[r²SCAN+rVV10] NaY2PaSe6 in R3: average volume per atom = 29 Å^3/atom
[r²SCAN+rVV10] C19H12F5NO2S in No. 2: average volume per atom = 10 Å^3/atom
[r²SCAN] TaV2Rh in No. 40: average volume per atom = 15 Å^3/atom
[r²SCAN] ScPtGa in No. 62: average volume per atom = 17 Å^3/atom
[r²SCAN] La4AlGe in No. 216: average volume per atom = 32 Å^3/atom
[r²SCAN] Pb6B10O21 in No. 2: average volume per atom = 12 Å^3/atom; vs expt.: volume = 12.25 Å³/atom (diffraction)
[r²SCAN] CsTlBeF4 in No. 11: average volume per atom = 18 Å^3/atom
[r²SCAN] ScMnCuSi2 in No. 119: average volume per atom = 15 Å^3/atom